First-principles data

crystal & symmetry & system & theory & calculated bandgap energy [eV] & lab value \\
\hline
ZrCe & R-3m, no. 166 & +0.5% biaxial strain in the (0001) plane & PBE & 0.0 & - \\
rhombohedral CsGeCl3 & R3m & - & GW (G0W0 from PBE) & 3.8 & - \\
Pb$_4$S$_3$Se & R-3m, no. 166 & - & PBE0 & 1.2 & - \\
LuAlO$_3$ (LuAP) & R-3c, no. 167 & - & HSEsol & 6.8 & - \\
IrSc$_3$C$_4$ & Immm, no. 71 & - & LDA & 0.0 & - \\
IrRu$_5$MoW & Amm2, no. 38 & +2.4% shear strain between [100] and [001] & r2SCAN & 0.0 & - \\
AlGa$_7$P$_8$ & P-4m2, no. 115 & - & r2SCAN+D3(BJ) & 1.8 & - \\
Sb$_2$TaNbS$_8$ & - & isolated sheet & r2SCAN & 0.0 & - \\
MgZnO2 & R-3m & -3% uniaxial strain along [0001], other dimensions held & HSE06@PBE & 4.7 & MgZnO2 (alloy, P63mc): band gap = 4.5 eV (film) \\
CuNiCo$_{10}$ & P3m1, no. 156 & +0.8% biaxial strain in the (0001) plane & PBE & 0.0 & - \\
Cr$_2$NaK$_3$O$_8$ & P-3m1, no. 164 & -3% uniaxial strain along [0001] & HSE06 & 4.3 & - \\
Ti$_2$HfBa$_3$O$_9$ & P4/mmm, no. 123 & at 9 GPa & SCAN & 2.2 & - \\